First-principles data

According to r²SCAN+U, Ca3Fe2(SeO3)6 in R-3c has a cell volume per atom of 14.2 Å³/atom.
According to r2SCAN meta-GGA, triclinic AgNaXeO2 in P-1, triclinic has a cell volume per atom of 23.8 Å³/atom.
At the r²SCAN+rVV10 level, monoclinic V3Sb4 in C2/m, monoclinic shows a cell volume per atom of 22.4 Å³/atom.
According to r2SCAN meta-GGA, rhombohedral CaSiAs2S6 in R-3, rhombohedral has a cell volume per atom of 20.9 Å³/atom.
According to r²SCAN+U, triclinic AlFeCu2O5 in P-1, triclinic has a cell volume per atom of 10.1 Å³/atom.
According to r2SCAN meta-GGA, monoclinic Fe2AsSe3 in Pm, monoclinic has a cell volume per atom of 16.5 Å³/atom.
According to HSE06 hybrid DFT, LiFeSe2 in Cm has a cell volume per atom of 23.4 Å³/atom.
At the r²SCAN+rVV10 level, α-NaFeO2-type BiKSe2 shows a cell volume per atom of 30.0 Å³/atom. Measurements on BiKSe2 (R-3m) find a volume of 30.22 Å³/atom (298 K, diffraction).
At the r²SCAN+rVV10 level, orthorhombic ReHgO3 in Pmmm, orthorhombic shows a cell volume per atom of 14.6 Å³/atom.
According to r2SCAN meta-GGA, tetragonal GaMnPd2 in I4/mmm, tetragonal has a cell volume per atom of 14.5 Å³/atom.
At the r2SCAN meta-GGA level, monoclinic Au3Ni2Y in Pc, monoclinic shows a cell volume per atom of 16.6 Å³/atom.
At the r2SCAN meta-GGA level, monoclinic Ga3Ge2 in C2/m, monoclinic shows a cell volume per atom of 20.9 Å³/atom.
At the r2SCAN meta-GGA level, hexagonal PdFe3Sb4 in P6_3/mmc, hexagonal shows a cell volume per atom of 19.1 Å³/atom.
At the r2SCAN meta-GGA level, monoclinic Lu4O5 in Cc, monoclinic shows a cell volume per atom of 15.5 Å³/atom.
According to r²SCAN+U, WMoO4 in Cmmm has a cell volume per atom of 11.8 Å³/atom.
According to r2SCAN meta-GGA, monoclinic Al2CoSi in C2/m, monoclinic has a cell volume per atom of 13.6 Å³/atom.
According to r²SCAN+rVV10, triclinic SnZrMgO4 in P-1, triclinic has a cell volume per atom of 15.2 Å³/atom.
At the r²SCAN+U level, monoclinic TiMn2O6 in P2_1, monoclinic shows a cell volume per atom of 9.8 Å³/atom.
According to r2SCAN meta-GGA, GSO (Gd2SiO5) has a cell volume per atom of 12.9 Å³/atom.
According to r2SCAN meta-GGA, monoclinic NiB3 in C2/m, monoclinic has a cell volume per atom of 7.6 Å³/atom.
According to r2SCAN meta-GGA, cubic LiK2Sb3O9 in Pn-3, cubic has a cell volume per atom of 14.1 Å³/atom.
At the r²SCAN+U level, ilmenite MnCoO3 shows a cell volume per atom of 9.7 Å³/atom.
According to r2SCAN meta-GGA, monoclinic Mo2O5 in C2/c, monoclinic has a cell volume per atom of 11.6 Å³/atom.
According to HSE06 hybrid DFT, Ba2AgNbO6 in Fm-3m has a cell volume per atom of 14.0 Å³/atom.